Calculated properties

With SevenNet-l3i5 (machine-learned potential), we obtain for AgHg$_{2}$GaS$_{4}$ (space group Pmn2$_{1}$) an enthalpy of formation of -0.33 eV per atom.

With EAM (force field), we obtain for Ag (silver) (space group P6/mmm) a volume of 17.7 A^3/atom. Experiment gives Ag (Fm-3m) a volume of 16.87 Å³/atom (diffraction).

With r2SCAN+rVV10, we obtain for WMo$_{3}$SeTe$_{7}$ (space group P3m1) ((0001) biaxial strain, ε = -1.5%) a unit cell dimension a of 3.456 angstrom, a c-axis length of 28.36 angstrom, a density ρ of 8.175 g/cm3, an average nearest-neighbour interatomic distance of 2.681 angstrom, a shortest Te–neighbor distance in the first coordination shell of 2.705 angstrom and a maximum first-shell Te–neighbour separation r$_{max}$ of 2.716 angstrom.

With GGA-PBE, we obtain for NbRu3O8 (space group Cmmm) (+1% biaxial strain in the (100) plane) a volume of 11.2 A^3/atom.

Calculations on θ-tantalum nitride ((0001)-plane biaxial strain: -3%, cell clamped out of plane) with MACE-MPA-0 (machine-learned potential) yield a strain energy of 64.44 meV per atom and a ⟨σ$_{∥}$⟩ (tension positive) of -34.41 GPa.

With GGA-PBEsol, we obtain for Pb$_{2}$HfSnO$_{6}$ (space group Amm2) a density ρ of 9.673 g/cm3 and an average nearest-neighbour interatomic distance of 2.134 angstrom.

With GGA-PBE, we obtain for L12 NiPt$_{3}$ (space group Pm-3m) ((110)-plane biaxial strain: -3.6%, cell clamped out of plane) an average nearest-neighbour interatomic distance of 2.641 angstrom, a shortest Pt–neighbor distance in the first coordination shell of 2.641 angstrom and a maximum first-shell Pt–neighbour separation r$_{max}$ of 2.740 angstrom.

Calculations on ordered Ga$_{0.5}$Al$_{0.5}$P (space group R3m) ((11-20) biaxial strain, ε = -0.75%) with PET-MAD-S 1.6 (machine-learned potential) yield a strain energy of 1.150 meV per atom and a ⟨σ$_{∥}$⟩ (tension positive) of -1.264 GPa.

With revTPSS, we obtain for Rb6OBr4 (space group R-3c) a calculated direct gap E$_{g}$,dir of 1.961 eV.

With GGA-PBEsol, we obtain for TaW$_{3}$ (space group Pm-3n) a volume of 16.5 A^3/atom.

With PBE+U, we obtain for BaMnO3 (space group R3m) an enthalpy of formation of -2.50 eV per atom.

With r2SCAN+D3(BJ), we obtain for Mg$_{2}$SbTe$_{2}$ (space group P6$_{3}$/mmc) a volume of 27.9 A^3/atom.

Calculations on Pb2SiSe4 (space group P21/c) with GGA-PBEsol (remark: doubtful: the result may have an error that comes from the set-up or the analysis) yield an electron band mass of 0.54 m_e.

Calculations on In$_{5}$AlSbPAs$_{4}$ (space group Pm) with GGA-PBE yield an enthalpy of formation of -0.23 eV per atom.

Calculations on Sr$_{2}$GaBiO$_{6}$ (space group Fm-3m) with GGA-PBEsol yield a calculated bandgap energy of 0.00 eV.

Calculations on alpha-rhombohedral boron with AM05 yield a lowest zone-center optical phonon frequency (negative if imaginary) of 485.5 1/cm.

With GGA-PBE, we obtain for Ni5BiAs (space group Fd-3m) a magnetic moment of 0.00 μ_B/atom.

Calculations on In$_{2}$GaAlO$_{6}$ (space group R3) (-1% [0001] uniaxial strain) with GGA-PBEsol yield a mean strain normal to the load axis of 0.199 %.

With MACE-MPA-0 (machine-learned potential), we obtain for AlP (space group Pa-3) a calculated Vickers hardness (empirical relation) of 6.177 GPa, a longitudinal acoustic velocity (polycrystalline average) of 7.433 km s⁻¹, a polycrystalline shear wave velocity of 4.052 km s⁻¹ and a Debye temperature (elastic) of 501.5 K. In the lab, AlP (F-43m) shows a Debye temperature of 687 K (300 K). In the lab, AlP (zincblende, F-43m) shows a Knoop hardness of 500 kgf/mm².

Calculations on ordered Hf$_{0.5}$Zr$_{0.5}$C (space group R-3m) with r²SCAN yield an enthalpy of formation of -1.12 eV per atom.

With GGA-PBE, we obtain for an isolated sheet of HfSe$_{2}$ (hafnium diselenide) (strained -1% along both in-plane axes) an ionization potential of 6.45 eV.

Calculations on W$_{2}$MoC$_{3}$ (space group P-6m2) with PET-OMat-S (machine-learned potential) (remark: without LO-TO splitting) yield a maximum zone-center phonon frequency (no LO-TO splitting) of 723 1/cm.

Calculations on EuTa$_{2}$Nb$_{4}$O$_{16}$ (space group Amm2) with PBE+U yield a magnetic moment of 0.30 μ_B/atom.

Calculations on PSe (space group P-3m1) (+0.75% [11-20] uniaxial strain) with PET-OMat-S+D3(BJ) (machine-learned potential) yield a volume of 19.5 A^3/atom.

Calculations on InGaAl₂N₄ (space group Aem2) with PET-OMAD-S (machine-learned potential) yield a volume of 11.8 A^3/atom.

Calculations on Ga3B3N5As (space group P3m1) (+1.5% biaxial strain in the (0001) plane) with LDA yield a calculated bandgap energy of 0.00 eV.

With LDA, we obtain for CSi3 (space group R3m) a calculated bandgap energy of 0.00 eV.

With GGA-PBE, we obtain for EuOs4Sb12 (space group Im-3) a largest on-site spin moment of 6.806 μB.

Calculations on Al$_{4}$NAs$_{2}$Sb (space group R3m) with MACE-MPA-0 (machine-learned potential) yield a lowest zone-center optical phonon frequency (negative if imaginary) of 50.87 1/cm.

With GGA-PBEsol, we obtain for ordered Mg$_{0.5}$Cd$_{0.5}$Se (space group P3m1) a B$_{0}$ of 49 GPa.

With GGA-PBEsol, we obtain for ordered In$_{0.5}$Ga$_{0.5}$P (space group P3m1) a calculated direct gap E$_{g}$,dir of 0.617 eV. Experiment gives In0.5Ga0.5P (alloy, F-43m) a band gap of 1.9 eV (298 K, direct, random alloy (disordered Ga/In)).

With CHGNet 0.3.0+D3(BJ) (machine-learned potential), we obtain for α-quartz silica (space group P3$_{2}$21) (+2% [1-100] uniaxial strain) a lowest zone-center optical phonon frequency (negative if imaginary) of 108.3 1/cm.